Calculated properties

lithium molybdenum oxide (LiMo<sub>2</sub>O<sub>4</sub>) in Imma, #74
functional: r2SCAN+U
largest atom-resolved magnetic moment: 1.68 μB
net magnetization: 0.00 T
FM stabilisation energy against the most favourable competing order: -104 meV per magnetic atom

CrI3 in P63/mcm
functional: r2SCAN+U+rVV10
largest atom-resolved magnetic moment: 3.12 μB
net magnetization: 0.00 T
FM stabilisation energy against the most favourable competing order: -7 meV per magnetic atom
observed: CrI3 (R-3): ordered moment 3 μB (for Cr, 4 K, neutron powder diffraction); CrI3 (phase not stated): saturation magnetisation 0.269 T (1.5 K)

calcium manganese tin oxide (CaMnSnO<sub>4</sub>) in Pmc2<sub>1</sub>, #26
functional: r2SCAN+U
largest atom-resolved magnetic moment: 4.27 μB
net magnetization: 0.00 T
FM stabilisation energy against the most favourable competing order: -26 meV per magnetic atom

intermetallic Ce<sub>2</sub>Co<sub>3</sub>Ga<sub>5</sub> in Ibam, #72
functional: DFT-r2SCAN
remark: the magnetic order is undecided
largest atom-resolved magnetic moment: 1.37 μB
net magnetization: 0.07 T
spin polarization ratio at the Fermi energy (absolute value): 19 %

intermetallic Fe<sub>5</sub>Pt<sub>3</sub> in Cmmm, #65
functional: DFT-r2SCAN
largest atom-resolved magnetic moment: 3.22 μB
net magnetization: 1.77 T
spin polarization ratio at the Fermi energy (absolute value): 54 %
FM stabilisation energy against the most favourable competing order: 91 meV per magnetic atom

La3NiSi3 in Imm2
functional: DFT-r2SCAN
remark: the magnetic order is undecided
largest atom-resolved magnetic moment: 0.09 μB
net magnetization: 0.04 T
spin polarization ratio at the Fermi energy (absolute value): 21 %

Sr2YFe2AlO7 in Ima2
functional: r2SCAN+U
largest atom-resolved magnetic moment: 3.28 μB
net magnetization: 0.00 T
FM stabilisation energy against the most favourable competing order: -52 meV per magnetic atom

Li<sub>2</sub>MnV(PO<sub>4</sub>)<sub>2</sub>F<sub>2</sub> in P-1, #2
functional: r2SCAN+U
largest atom-resolved magnetic moment: 3.39 μB
net magnetization: 0.00 T
FM stabilisation energy against the most favourable competing order: -3 meV per magnetic atom

α-Sr2VO4 in I4/mmm
functional: r2SCAN+U
largest atom-resolved magnetic moment: 0.77 μB
net magnetization: 0.00 T

chromium iridium oxide (CrIrO<sub>4</sub>) in Cmmm, #65
functional: DFT-r2SCAN
remark: the magnetic order is undecided
largest atom-resolved magnetic moment: 2.02 μB
net magnetization: 0.27 T
spin polarization ratio at the Fermi energy (absolute value): 12 %
FM stabilisation energy against the most favourable competing order: 3 meV per magnetic atom

Ba4SnSb in I41/amd
functional: DFT-r2SCAN
largest atom-resolved magnetic moment: 0.05 μB
net magnetization: 0.04 T
spin polarization ratio at the Fermi energy (absolute value): 44 %

terbium zinc antimonide (Tb<sub>5</sub>Zn<sub>2</sub>Sb) in I4/mcm, #140
functional: DFT-r2SCAN
remark: 4f moments left out; the magnetic order is undecided
largest atom-resolved magnetic moment: 0.06 μB
net magnetization: 0.02 T
spin polarization ratio at the Fermi energy (absolute value): 26 %

lanthanum zinc iron oxide (La<sub>2</sub>ZnFeO<sub>6</sub>) in R-3, #148
functional: DFT-r2SCAN
remark: the magnetic order is undecided
largest atom-resolved magnetic moment: 1.70 μB
net magnetization: 0.00 T
FM stabilisation energy against the most favourable competing order: -6 meV per magnetic atom

barium uranium oxide (BaUO<sub>3</sub>) in Pnma, #62
functional: DFT-r2SCAN
remark: the magnetic order is undecided
largest atom-resolved magnetic moment: 1.65 μB
net magnetization: 0.27 T

C15 HfCo2 in Fd-3m
functional: DFT-r2SCAN
largest atom-resolved magnetic moment: 1.34 μB
net magnetization: 0.58 T
spin polarization ratio at the Fermi energy (absolute value): 8 %
FM stabilisation energy against the most favourable competing order: 70 meV per magnetic atom

VMnCoGa in P-43m
functional: DFT-r2SCAN
largest atom-resolved magnetic moment: 2.65 μB
net magnetization: 0.01 T
spin polarization ratio at the Fermi energy (absolute value): 70 %
observed: VMnCoGa (alloy, Fm-3m): saturation moment per atom 0.0925 μB (5 K, magnetization)

LaTiOSe<sub>2</sub> in C2/m, #12
functional: DFT-r2SCAN
largest atom-resolved magnetic moment: 0.73 μB
net magnetization: 0.00 T
FM stabilisation energy against the most favourable competing order: -5 meV per magnetic atom

nickel telluride (Ni<sub>3</sub>Te<sub>2</sub>) in P2<sub>1</sub>/m, #11
functional: r2SCAN+rVV10
largest atom-resolved magnetic moment: 0.16 μB
net magnetization: 0.04 T
spin polarization ratio at the Fermi energy (absolute value): 24 %

cubic Co<sub>3</sub>O<sub>4</sub>
functional: DFT-r2SCAN
largest atom-resolved magnetic moment: 2.34 μB
net magnetization: 0.00 T
FM stabilisation energy against the most favourable competing order: -22 meV per magnetic atom
observed: ordered moment 3.02 μB (normal spinel, for Co)

intermetallic ThMn<sub>2</sub>Co<sub>3</sub> in P6/mmm, #191
functional: OFR2
largest atom-resolved magnetic moment: 2.62 μB
net magnetization: 1.09 T
spin polarization ratio at the Fermi energy (absolute value): 3 %
FM stabilisation energy against the most favourable competing order: 44 meV per magnetic atom

Cr<sub>2</sub>AlC MAX phase in P6<sub>3</sub>/mmc, #194
functional: DFT-r2SCAN
largest atom-resolved magnetic moment: 1.32 μB
net magnetization: 0.00 T
spin polarization ratio at the Fermi energy (absolute value): 0.00 %
FM stabilisation energy against the most favourable competing order: -75 meV per magnetic atom

iron boride (FeB) in I4<sub>1</sub>/amd, #141
functional: DFT-r2SCAN
largest atom-resolved magnetic moment: 2.19 μB
net magnetization: 1.52 T
spin polarization ratio at the Fermi energy (absolute value): 39 %
FM stabilisation energy against the most favourable competing order: 29 meV per magnetic atom
observed: FeB (Pnma): ordered moment 1.1 μB (for Fe, 4 K, magnetisation); FeB (beta-FeB type, Pnma): saturation moment per atom 0.55 μB (4 K, magnetometry)

double perovskite Ca<sub>2</sub>NiWO<sub>6</sub>
functional: r2SCAN+U
largest atom-resolved magnetic moment: 1.71 μB
net magnetization: 0.00 T
FM stabilisation energy against the most favourable competing order: -10 meV per magnetic atom
observed: ordered moment 1.94 μB (for Ni, at 10 K, by neutron diffraction, on a powder)

intermetallic MnFe<sub>2</sub>Co<sub>3</sub> in P-3m1, #164
functional: DFT-r2SCAN
largest atom-resolved magnetic moment: 3.26 μB
net magnetization: 2.36 T
spin polarization ratio at the Fermi energy (absolute value): 78 %
FM stabilisation energy against the most favourable competing order: 210 meV per magnetic atom

pyrochlore Gd<sub>2</sub>Ti<sub>2</sub>O<sub>7</sub>
functional: DFT-r2SCAN
largest atom-resolved magnetic moment: 6.82 μB
net magnetization: 0.00 T
FM stabilisation energy against the most favourable competing order: -3 meV per magnetic atom
observed: ordered moment 1.9 μB (pyrochlore, for Gd, 0.25 K, less ordered Gd sublattice (1/4 of sites), 4-k model, neutron diffraction)

Magnéli phase V<sub>4</sub>O<sub>7</sub>
functional: DFT-r2SCAN
largest atom-resolved magnetic moment: 1.29 μB
net magnetization: 0.64 T
FM stabilisation energy against the most favourable competing order: 28 meV per magnetic atom

scandium niobium carbide (Sc<sub>5</sub>Nb<sub>2</sub>C<sub>7</sub>) in Cmmm, #65
functional: DFT-PBEsol
remark: the magnetic order is undecided
largest atom-resolved magnetic moment: 0.07 μB
net magnetization: 0.09 T
spin polarization ratio at the Fermi energy (absolute value): 31 %

Gd2ZrO5 in P21/c
functional: DFT-HSE06
remark: the magnetic order is undecided
largest atom-resolved magnetic moment: 6.85 μB
net magnetization: 0.00 T
FM stabilisation energy against the most favourable competing order: -1 meV per magnetic atom

Nb<sub>3</sub>SiTe<sub>6</sub> in Pnma, #62
functional: r2SCAN+rVV10
remark: the magnetic order is undecided
largest atom-resolved magnetic moment: 0.17 μB
net magnetization: 0.02 T
spin polarization ratio at the Fermi energy (absolute value): 8 %
FM stabilisation energy against the most favourable competing order: 0.0 meV per magnetic atom

LiFeMoO<sub>4</sub>Cl in P2<sub>1</sub>/m, #11
functional: r2SCAN+U
largest atom-resolved magnetic moment: 3.39 μB
net magnetization: 0.00 T
FM stabilisation energy against the most favourable competing order: -21 meV per magnetic atom

intermetallic Tb<sub>2</sub>Fe<sub>3</sub>Al in R-3m, #166
functional: DFT-r2SCAN
remark: 4f moments left out
largest atom-resolved magnetic moment: 2.56 μB
net magnetization: 0.00 T
spin polarization ratio at the Fermi energy (absolute value): 0.00 %
FM stabilisation energy against the most favourable competing order: -105 meV per magnetic atom

Y7Rh3 in P63mc
functional: DFT-r2SCAN
largest atom-resolved magnetic moment: 0.07 μB
net magnetization: 0.01 T
spin polarization ratio at the Fermi energy (absolute value): 8 %